DFT results

1. HfVS2Se2, sheet: rVV10 computed band gap 0.00 eV
2. ZrSeS in Imma, orthorhombic: GW (G0W0@r2SCAN) computed band gap 0.84 eV [expt.: ZrSeS (alloy, P-3m1): band gap = 1.32 eV (optical absorption)]
3. CuPdBr<sub>6</sub> in C2/m, monoclinic, two-dimensional crystal, 2L: r2SCAN+rVV10 computed band gap 0.47 eV
4. BiZrHf (100) surface in I4mm, tetragonal, 11.2-Å-thick slab: HSEsol+SOC computed band gap 0.00 eV
5. GaZr<sub>2</sub>N in R-3m, rhombohedral: LDA computed band gap 0.00 eV
6. WNiO<sub>4</sub> (001) surface in P2<sub>1</sub>/c, monoclinic, 5.0-Å-thick slab: HSEsol computed band gap 3.75 eV [expt.: bulk WNiO4 (wolframite, P2/c): band gap = 2.97 eV]
7. monoclinic HfO<sub>2</sub> (110) surface, 7.2-Å-thick slab: HSE06 computed band gap 5.39 eV [expt.: bulk HfO2 (monoclinic, P21/c): band gap = 5.31 eV (powder, 300 K, diffuse reflectance)]
8. SrZrSbAsO8 in Cm: PBEsol (remark: doubtful: two programs disagree under PBEsol) computed band gap 2.76 eV
9. Mo<sub>2</sub>Nb (001) surface in I4/mmm, tetragonal, 9.5-Å-thick slab: HSE06 computed band gap 0.00 eV
10. SnO<sub>2</sub> (001) surface in Fd-3m, cubic, 9.0-Å-thick slab: HSE06@PBE computed band gap 2.66 eV [expt.: SnO2 (P42/mnm): band gap = 3.5 eV (n-type electrode)]
11. Ru<sub>5</sub>Ti<sub>4</sub>Si in P4/mmm, tetragonal: r2SCAN+SOC computed band gap 0.00 eV
12. LuYLa<sub>2</sub>O<sub>4</sub>Te<sub>2</sub> in Amm2, orthorhombic: HSE06 computed band gap 2.16 eV
13. SnZr<sub>2</sub> (101) surface in I4/mcm, tetragonal, 4.4-Å-thick slab: HISS computed band gap 0.00 eV
14. Ga<sub>2</sub>BP<sub>3</sub> (010) surface in Cm, monoclinic, 16.3-Å-thick slab: HISS computed band gap 1.16 eV
15. HfY<sub>5</sub>N<sub>6</sub> (010) surface in C2/m, monoclinic, 10.1-Å-thick slab: HSE06 computed band gap 0.00 eV
16. MnTa<sub>3</sub> (110) surface in P4/mmm, tetragonal, 4.4-Å-thick slab: HISS+SOC computed band gap 0.00 eV